[PBE] TiRu3O8 (P2/m) (remark: doubtful: it includes the strain energy of another functional's geometry): formation energy = -1.5 eV per atom
[AM05] FeCo2Pt (Pmmm) (remark: doubtful: it includes the strain energy of another functional's geometry): formation energy = 0.0 eV per atom
[PBEsol] Cu2InGaO4 (copper indium gallium oxide) (P-3m1), +2.4% [1-100] uniaxial strain: electron effective mass = 0.47 m0
[PBEsol] C6Si5Ta (P3m1): density ρ = 4.934 g cm⁻³, avg. NN distance r_NN = 1.911 angstrom, cell parameter a = 3.130 angstrom, lattice constant c = 15.61 angstrom, mean Ta-site bond distance (CN = 4) = 2.058 angstrom
[PBEsol] intermetallic TiCu (P3m1): volume per atom = 14 Å^3/atom; vs experiment: TiCu (P4/mmm): volume = 14.08 Å³/atom (diffraction)
[PBEsol] ordered Hf0.5Ti0.5O2 (P21), biaxial ε_∥ = -1.5%, (001) plane: first-shell Hf bond distance (max.) = 2.211 angstrom
[GW (G0W0 from PBE)] NaCl-type HLi, -3% [110] uniaxial strain: computed direct band gap = 4.747 eV
[PET-OMat-S (machine-learned potential)] ordered Al0.5Ga1.5O3 (R3): volume per atom = 10 Å^3/atom
[PBE+D4] InGa5Al2P8 (indium gallium aluminum phosphide) (Cm): direction-averaged hole mass m_h (harmonic mean) = 0.284 m0
[PET-OMat-S (machine-learned potential)] NbO2 (niobium oxide) (Fm-3m), P = 6 GPa: volume per atom = 10 Å^3/atom; vs experiment: NbO2 (I41/a) at ambient pressure: volume = 11.68 Å³/atom (diffraction)
[PBE] KTlCl2 (potassium thallium chloride) (P-3m1), in the KTlBr2 lattice: lowest optical phonon frequency at Γ (imaginary shown as negative) = 12.18 cm-1
[PW91] Cr3Se4 (chromium selenide), two-dimensional (2D) nanosheet, uniaxial strain of +2% parallel to the shortest primitive vector, no Poisson relaxation: density of electronic states g(E) within roughly 0.2 eV on either side of the Fermi level = 0.466 states/eV per atom, spin polarisation near the Fermi level = 97.10 %, largest local magnetic moment (spin contribution) = 3.347 μ_B
[r2SCAN] SnSi5C6 (P3m1), -0.75% biaxial strain in the (10-10) plane: volume per atom = 11 Å^3/atom
[r2SCAN] Sc3AlN4 (Cmmm), -1% uniaxial strain along [001]: strain energy = 1.374 meV per atom, longitudinal stress in uniaxial tension (+) or compression (−) = -4.171 GPa
[AM05] AlB2N3 (Cmc21), at 16 GPa: electron effective mass = 0.86 m0
[EAM (force field)] Au: volume per atom = 17 Å^3/atom; vs experiment: volume = 16.88 Å³/atom (293 K, diffraction)
[optB86b-vdW] ZrTaC2 (zirconium tantalum carbide) (P4/mmm): density of electronic states g(E) within roughly 0.2 eV on either side of the Fermi level = 0.287 states/eV per atom, Fermi-surface average of v_F = 7.358 10⁵ m/s, Voigt–Reuss–Hill shear modulus = 205.2 GPa, VRH-averaged elastic modulus E = 494.7 GPa, C11 = 531.6 GPa, C12 = 190.0 GPa
[PBEsol] SnSi2 (tin silicide) (C2/m): volume per atom = 24 Å^3/atom
[r2SCAN] ordered CdS0.5Se0.5 (I212121), biaxial ε_∥ = +2%, (001) plane: cell parameter a = 6.131 angstrom, unit-cell edge length b = 6.132 angstrom, lattice constant c = 23.29 angstrom, density ρ = 5.097 g cm⁻³, avg. NN distance r_NN = 2.584 angstrom, shortest bond length from S to its first coordination sphere = 2.559 angstrom
[LDA] karelianite (O3V2), biaxial ε_∥ = +0.75%, (0001) plane: net spin moment = 0.4 μ_B/atom
[PBE] intermetallic Rh2Cu3Al3 (P-6m2): density of electronic states g(E) within roughly 0.2 eV on either side of the Fermi level = 0.436 states/eV per atom
[PBE] InGaAlSb3 (P3m1), +0.5% biaxial strain in the (0001) plane: volume per atom = 32 Å^3/atom
[CHGNet 0.3.0+D3(BJ) (machine-learned potential)] ScGaAlN3 (I4mm), -1% biaxial strain in the (001) plane: volume per atom = 10 Å^3/atom
[MACE-MPA-0 (machine-learned potential)] Co4TiGe (cobalt titanium germanide) (P-6m2): volume per atom = 12 Å^3/atom
[LDA] rhombohedral KNbO3 (R3m), +1% [0001] uniaxial strain: strain energy = 0.818 meV per atom, longitudinal stress in uniaxial tension (+) or compression (−) = 2.171 GPa
[PBE] Ge2As2STe4 (Cm): formation energy = 0.0 eV per atom
[PET-OMat-S (machine-learned potential)] B20 CoGe: lowest optical phonon frequency at Γ (imaginary shown as negative) = 127.7 cm-1
[PBEsol] wurtzite ZnS (P63mc): volume per atom = 19 Å^3/atom; vs experiment: volume = 19.81 Å³/atom (diffraction)
[PBE+U] AgBiTa4O12 (silver bismuth tantalum oxide) (P-1), in the AgBiV4O12 lattice: computed direct band gap = 2.321 eV
[PBE+U] Ba4Co2In2O9 (Fmmm): formation energy = -2.3 eV per atom
[r2SCAN+rVV10] intermetallic W2Ni (Fm-3m): formation energy = 0.9 eV per atom
[PW91] BaSrAl7Ge (P4mm), +3% biaxial strain in the (001) plane: density of electronic states g(E) within roughly 0.2 eV on either side of the Fermi level = 0.347 states/eV per atom